Calculated properties

| crystal | symmetry | system | observed | theory | result |
|---|---|---|---|---|---|
| Ni2RhAl5 | P2 | - | - | PBEsol+DMFT | largest paramagnetic-state d-shell local moment at long times 0.053 Bohr magnetons; max. d-shell μ_inst 1.112 Bohr magnetons; quasi-particle mass in units of the bare band mass 1.125 |
| Si₉C₇ | #156 | external pressure of 8 GPa | - | DFT-HSE06 | computed energy band gap 0.00 eV |
| TaGeNi₁₂Ga₂ | #139 | biaxially strained by -4.5% in the (001) plane, cell otherwise fixed | - | DFT-PBEsol | density of electronic states g(E) within roughly 0.4 eV on either side of the Fermi level 0.676 states/eV per atom; energy difference ΔE with respect to the unstrained lattice 75.92 meV atom⁻¹; mean in-plane normal stress in the tension-positive convention -27.15 GPa |
| Sn₃Ni₃Au | #8 | - | - | DFT-r2SCAN | lattice parameter a 12.05 Å; length of lattice vector b 4.026 Å; c 5.244 Å; density ρ 10.03 g/cm3; nearest-neighbor distance averaged over all atoms 2.570 Å; ∠(a, c) of the conventional cell 108.4 deg |
| Ta₂W₆Cr₃ | #12 | - | - | DFT-PBEsol | density of electronic states g(E) within roughly 0.4 eV on either side of the Fermi level 0.606 states/eV per atom; Voigt–Reuss–Hill shear modulus 120.5 GPa; Hill-averaged Young's modulus 316.1 GPa; Hill-averaged Poisson ratio 0.312; polycrystalline P-wave velocity 5.182 km/s; transverse wave speed cT in a polycrystalline solid 2.711 km/s |
| TiSc₂N₃ | #65 | - | - | DFT-r2SCAN | average volume per atom 10.7 Å3/atom |
| C₂H₆O₂S | #63 | - | formation enthalpy = -449.8 kJ/mol (quoted from NIST WebBook) | rVV10 | ΔHf -0.50 eV per atom |
| Ti₂GaCuO₆ | #146 | -2.4% equibiaxial strain in (101̄0) | - | DFT-PBEsol | computed min. direct gap 1.021 eV |
| Fe2P-type Pd₂Si | - | -1.5% axial strain in the [112̄0] direction | unstrained Pd2Si (P-62m): volume = 13.94 Å³/atom (diffraction) | DFT-PBEsol | average volume per atom 13.9 Å3/atom |
| HgBaGe | #194 | - | - | SG4 | average volume per atom 29.2 Å3/atom |
| C2CuN2Se2 | C2/m | - | - | rVV10 | density of electronic states g(E) within roughly 0.4 eV on either side of the Fermi level 0.292 states/eV per atom; spin polarization near the Fermi level -0.67 %; maximum local spin moment 0.110 Bohr magnetons |
| SrAuZn2Ga | I4mm | - | - | PET-OMat-S (machine-learned potential) | bulk modulus B0 56 GPa |